r²SCAN predicts that the Rb₂CdCl₄ (100) surface (I4/mmm) (5.2 Å thick film) has a theoretical minimum direct energy gap of 4.688 eV.
revPBE+D3(BJ) gives GaAl₂P₂As (P3m1) a theoretical minimum direct energy gap of 1.654 eV.
HSE03 gives the CaZnO₂ (112̄0) surface (R3̄m) (8.0 Å thick film) a theoretical minimum direct energy gap of 2.547 eV.
HSE06@PBE predicts that the GaB₂N₃ (100) surface (Imm2) (5.4 Å thick film) has a theoretical minimum direct energy gap of 3.984 eV.
PBEsol predicts that BiInS₃ (P2₁/m) has a theoretical minimum direct energy gap of 1.489 eV. Measurements on BiInS3 (Pnma) find a band gap of 1.3 eV (film, 500 nm, optical absorption).
HSE06 gives Cu₂WS₂Se₂ (Cmm2) a theoretical minimum direct energy gap of 2.334 eV.
HSE06 predicts that the SnSiGe₂ (100) surface (C2/m) (H-capped slab of thickness 20.5 Å) has a theoretical minimum direct energy gap of 0.677 eV.
HSE06 predicts that the Hg₂SSe (112̄0) surface (P3m1) (8.5 Å thick film) has a theoretical minimum direct energy gap of 1.671 eV.